DFT results

DFT (PBE) run on ordered In0.5Al0.125Ga0.375P0.75As0.25 [Pm, monoclinic] finished: formation energy = -0.30 eV/atom
SevenNet-l3i5 (machine-learned potential) run on rutile-type ZrO2 [P42/mnm], (100) surface, 4.9 Å film finished: surface energy = 1.00 J/m2; vs experiment: ZrO2 (monoclinic, P21/c): mean surface energy = 2.9 J/m² (surface enthalpy, hydrated surface, averaged over facets, calorimetry on nanoparticles)
r2SCAN+D4 run on Bi3Se4 (bismuth selenide) [R-3m, rhombohedral] finished: formation energy = -0.35 eV/atom; vs experiment: formation enthalpy = -204.5 kJ/mol (powder, 298 K, EMF of concentration cells)
r2SCAN meta-GGA run on CaCuP (calcium copper phosphide) [P63/mmc, hexagonal], neutral P vacancy, 24 atoms per supercell, pure elements as reference finished: formation energy = 4.25 eV
r2SCAN meta-GGA run on pyrite-type NiAs2 [Pa-3, cubic] finished: density of states within about 0.4 eV of the Fermi level = 0.227 states/eV per atom, shear modulus (Hill average) = 74.76 GPa, Young's modulus (Hill average) = 187.4 GPa, elastic constant C11 = 279.4 GPa, elastic constant C12 = 50.11 GPa, elastic constant C44 = 55.78 GPa
DFT-LDA run on Co2AsSb [Cm], (010) surface, 5.5 Å film finished: work function = 4.78 eV
r2SCAN meta-GGA run on LaNi2SnSi (lanthanum nickel tin silicide) [I4mm, tetragonal], (100) slab, 8.5 Å slab finished: work function = 3.89 eV
DFT (PBE) run on ordered Sc0.5Al0.5N [C2/m, monoclinic], O atom occupying a N lattice site (next to 4 Al and 2 Sc), 1 in every 16 substituted finished: theoretical widest gap near the Fermi level = 0.881 eV, theoretical gap between filled and empty levels = 0.000 eV